Computed values

## Sn<sub>4</sub>Si<sub>3</sub>C (space group Cm)
r²SCAN results
DOS within ~0.4 eV of E<sub>F</sub>: 0.107 states/eV per atom

## Hf<sub>4</sub>NbC<sub>2</sub>N<sub>3</sub> (space group Cm), Si<sub>C</sub> (site 1 of 2), site fraction 1/6
BEEF-vdW results
DOS within ~0.4 eV of E<sub>F</sub>: 0.294 states/eV per atom

## MnPt<sub>2</sub>Cu<sub>5</sub> (space group Pbam)
HSE results
DOS within ~0.4 eV of E<sub>F</sub>: 0.195 states/eV per atom
max. atomic spin moment m<sub>s</sub>: 4.330 μ_B

## epsilon-Fe<sub>3</sub>Ge
PBEsol+SOC results
DOS within ~0.4 eV of E<sub>F</sub>: 0.812 states/eV per atom
max. atomic spin moment m<sub>s</sub>: 2.194 μ_B
maximum on-site orbital magnetic moment (absolute value): 0.056 μ_B
lab value: ordered moment = 2 μB (hexagonal kagome, Mn3Sn type, for Fe)

## Mg2Rh9Zn (space group P4/mmm)
r²SCAN+D3(BJ) results
DOS within ~0.4 eV of E<sub>F</sub>: 1.033 states/eV per atom

## Ta3Mo3C4N2 (space group P2)
LDA results
DOS within ~0.4 eV of E<sub>F</sub>: 0.350 states/eV per atom

## RhPt2Al4 (space group C2/m)
HSEsol results
DOS within ~0.4 eV of E<sub>F</sub>: 0.120 states/eV per atom

## CaPt<sub>3</sub>PdB (space group P6/mmm), neutral Pt<sub>Pd</sub>, supercell of 36 atoms
GGA-PBEsol results
DOS within ~0.4 eV of E<sub>F</sub>: 0.449 states/eV per atom

## TaNbN2 (space group P-3m1), S substituting for N, 12.5% S
GGA-PBEsol results
DOS within ~0.4 eV of E<sub>F</sub>: 0.326 states/eV per atom

## ScIr2In (space group P4/mmm), Ag substituting for Ir, 1 in 16
GGA-PBEsol results
DOS within ~0.4 eV of E<sub>F</sub>: 0.294 states/eV per atom

## Nb<sub>2</sub>MoRu (space group Fm-3m), W<sub>Mo</sub>, site fraction 1/8
r²SCAN results
DOS within ~0.4 eV of E<sub>F</sub>: 0.456 states/eV per atom

## Mn<sub>2</sub>Ni<sub>3</sub>Ge (space group R-3m)
LDA results
DOS within ~0.4 eV of E<sub>F</sub>: 0.648 states/eV per atom
spin polarisation near the Fermi level: -23.83 %
max. atomic spin moment m<sub>s</sub>: 3.908 μ_B